First-principles data

compound; symmetry; functional; volume [Å³ per atom]; experiment
KTl(CN)4; No. 88; DFT (r2SCAN); 20.7; volume = 21.34 Å³/atom (295 K, diffraction)
In2Sb(PO4)3; No. 173; DFT (r2SCAN); 13.5; -
Mg2Rh4TlPb; No. 123; DFT (r2SCAN); 16.2; -
GaPBr4Cl4; No. 82; r2SCAN+D4; 32.2; -
NaSeO2F; Cc; DFT (r2SCAN); 15.1; -
Li2SnGeS4; No. 40; r2SCAN+rVV10; 20.8; -
RaTa2N4; No. 139; DFT (r2SCAN); 17.6; -
PtCuBe4; No. 160; DFT (r2SCAN); 9.7; -
YPd2Be5; C2/m; DFT (r2SCAN); 12.4; -
AcThSnI; No. 160; DFT (r2SCAN); 36.5; -
K2Na2CdP2; No. 166; r2SCAN+rVV10; 30.7; -
DyPd2Ga; No. 225; DFT (r2SCAN); 17.7; -